First-principles data

Ti2Fe2RhPtAl2 (P-4m2) by AM05 (remark: doubtful) => computed energy gap 0.00 eV
ilmenite-type ZnSnO3 (R-3) by PBEsol => heat of formation -1.61 eV per atom
PbWS2Se2 (P-3m1) by rev-vdW-DF2 => electronic density of states near the Fermi level (within about 0.2 eV) 0.428 states/eV per atom
PuIn2 (Cmmm, No. 65), +0.75% biaxial strain parallel to (100) by PBEsol+SOC (remark: not the ground state) => computed energy gap 0.00 eV
Y3Pd2Mg (P4/mmm) by PBEsol => mean atomic volume 22.5 Å³/atom
TiCoGe (P63/mmc) by LDA => mean atomic volume 12.7 Å³/atom
pyrite platinum dinitride, biaxially strained by +1.6% in the (001) plane, cell otherwise fixed by HSE06 => computed lowest direct bandgap 2.477 eV, hole eff. mass (directional harmonic avg.) 0.259 m0, E_strained − E_unstrained 13.18 meV per atom, mean in-plane stress (negative in compression) 13.83 GPa
tin(IV) selenide (SnSe2) (R-3m, No. 166) by LDA (remark: doubtful: it relaxed to a cell whose proportions differ from the given one's by over 8%) => mean atomic volume 25.3 Å³/atom; vs measured: SnSe2 (P-3m1): volume 25.74 Å³/atom (diffraction)
trinickel silicide (Ni3Si) (Fm-3m, No. 225) by LDA => electronic density of states near the Fermi level (within about 0.2 eV) 0.626 states/eV per atom, mean magnitude of the group velocity on the Fermi surface 4.755 10⁵ m/s
Pb2Cd3S4Se (R3m, No. 160) by r2SCAN => computed lowest direct bandgap 1.237 eV
LaAu4Ag (F-43m, No. 216) by PET-OMat-S (machine-learned potential) => mean atomic volume 20.8 Å³/atom
InGa2Al4N7 (R3m) by r2SCAN => mean atomic volume 11.4 Å³/atom
CsHgNO3Cl2 (P6_3/mmc, No. 194), +0.5% biaxial strain parallel to (10-10) by r2SCAN => E_strained − E_unstrained -0.037 meV per atom, mean in-plane stress (negative in compression) 0.120 GPa
ordered Mg0.5Cd0.5CN2 (R-3m, No. 166) by PET-OMat-S (machine-learned potential) => Voigt–Reuss–Hill shear modulus 29.88 GPa, Young's modulus (Voigt–Reuss–Hill average) 80.93 GPa, stiffness matrix element C11 121.1 GPa, stiffness matrix element C12 51.84 GPa, stiffness matrix element C13 67.40 GPa, stiffness matrix element C33 286.4 GPa
BaSrSnO4 (Cmcm, No. 63) by GW (G0W0@r2SCAN) => computed lowest direct bandgap 4.806 eV
TiFe2In (P4/mmm) by PBEsol (remark: without LO-TO splitting) => highest Γ-point phonon frequency 299 1/cm
Pb2Zn5S5Se2 (R3m), on the lattice of Cd2Zn5S5Se2 by HSE06 => computed lowest direct bandgap 1.930 eV
Cs4IrS4 (C2/m, No. 12), +3% axial strain along [100] at fixed cross-section by r2SCAN (remark: not the ground state) => magnetic moment per atom 0.33 Bohr magnetons per atom
tellurium(IV) oxide (TeO2) (C2/c, No. 15), sheared by +1.5% between the [100] and [010] axes by DD-r2SCANH => computed energy gap 4.71 eV; vs measured: unstrained TeO2 (P41212): band gap 3.58 eV (powder, 295 K, diffuse reflectance)
Al7NP6 (R3m, No. 160) by r2SCAN => mean atomic volume 19.0 Å³/atom
Ga6P2BiSb3 (P3m1, No. 156) by SevenNet-0 (machine-learned potential) => mean atomic volume 27.3 Å³/atom
ordered Ta0.5Nb0.5As (Imm2, No. 44) by LDA => bulk modulus B 192 GPa
cubic tripotassium hexafluoroaluminate, +2% biaxial strain parallel to (001) by PBEsol => computed lowest direct bandgap 6.261 eV
Hf2TiPd2Ni2Sb4 (Pm, No. 6) by r2SCAN => mean atomic volume 19.1 Å³/atom
LaPdZn (Pnma) by r2SCAN => a-axis length 7.192 angstrom, b-axis lattice constant 4.427 angstrom, cell parameter along the c axis 8.115 angstrom, crystal density 7.987 g/cm3, avg. NN distance rNN 2.784 angstrom, d_min(Zn–first shell) 2.692 angstrom
KBa2O6I (R-3), +1.6% uniaxial strain along [11-20], other dimensions held by PBEsol => conduction-band effective mass 0.62 m0
Fe4NiGa2 (R-3m), -0.75% biaxial strain in the (0001) plane by PBEsol+DMFT => highest long-lived on-site d-electron moment in the paramagnetic (PM) phase 1.960 μB, largest instantaneous d-shell magnetic moment 2.412 μB
LaCdPS (R-3m, No. 166) by r2SCAN => stiffness matrix element C33 91.54 GPa, stiffness matrix element C44 31.18 GPa, Poisson's ratio (Hill) 0.317, polycrystalline longitudinal sound velocity 4.361 km/s, vt (polycrystal) 2.258 km/s, elastic-constant Debye temperature TD 257.2 K
TiNbMo3Al3 (Pmm2, No. 25), sheared by +3% between the [100] and [001] axes by PBEsol => electronic density of states near the Fermi level (within about 0.2 eV) 0.669 states/eV per atom, E_strained − E_unstrained 5.652 meV per atom, τ 3.879 GPa
VTaCS2 (P3m1, No. 156) by LDA (remark: doubtful: it includes the strain energy of another functional's geometry) => heat of formation -0.97 eV per atom
Cu2HgSiS3Se (Cm, No. 8) by PBEsol => min. optical phonon freq. at Γ (imag. as negative) 39.45 1/cm
BaZrPI (R3m, No. 160) by HSE06 => mean magnitude of the group velocity on the Fermi surface 2.079 10⁵ m/s